[HSE06] In2AlAs3 (indium aluminum arsenide) (C2), (100) facet, film 18.9 angstroms in thickness: calculated direct band gap = 1.454 eV
[LDA] CsAgBr2, (100) film, about 10 Å thick: calculated direct band gap = 2.270 eV
[TASK] Li2PdBr6 (lithium palladium bromide) (P-31m): calculated direct band gap = 1.671 eV
[HSE06] Cd3HgS4 (cadmium mercury sulfide) (Pmn2_1), (010) facet, film 14.3 angstroms in thickness: calculated direct band gap = 2.010 eV
[r2SCAN] HgCsBrI2(010) slab (P2_1/m), film 10.1 angstroms in thickness: calculated direct band gap = 2.506 eV
[HISS] Zn4CdS4Se(100) slab (I-4m2), film 3.9 angstroms in thickness: calculated direct band gap = 3.870 eV
[HSE06+D3(BJ)] SbAt3 (R-3), 2D slab, 1 ML: calculated direct band gap = 2.516 eV, hole conductivity effective mass (directional harmonic mean) = 1.042 m₀
[HSEsol] CaZnP (calcium zinc phosphide) (C2/m), (001) facet, film 12.5 angstroms in thickness: calculated direct band gap = 1.425 eV
[sX-LDA] MgF2 (Pbcn), (010) surface, 8.3 Å film: calculated direct band gap = 8.795 eV; vs expt.: bulk MgF2 (P42/mnm): optical gap = 11.8 eV (single crystal, approximate one-photon absorption edge)
[HISS] LaTaN2O (Pmc21): calculated direct band gap = 3.034 eV, hole conductivity effective mass (directional harmonic mean) = 1.286 m₀; vs expt.: LaTaN2O (alloy, Imma): band gap = 2.0 eV (optical measurement)
[HSE12s] Rb2NaRhBr6 (rubidium sodium rhodium bromide) (P-3m1), (11-20) facet, film 11.0 angstroms in thickness: calculated direct band gap = 3.122 eV
[HSEsol] LiAuS2 (lithium gold sulfide) (C2/m), (010) facet, film 12.4 angstroms in thickness: calculated direct band gap = 1.105 eV
[HSE06] In3Ga2P5 (indium gallium phosphide) (I-4m2), (100) facet, film 4.0 angstroms in thickness: calculated direct band gap = 2.234 eV
[GW (G0W0@r2SCAN)] K2Pd3Te4 (potassium palladium telluride) (Fmmm): calculated direct band gap = 1.276 eV
[SCAN] In2TeS4 (I4/m): calculated direct band gap = 1.992 eV
[PBEsol] SrBe2P2 (strontium beryllium phosphide) (I4/mmm): calculated direct band gap = 0.682 eV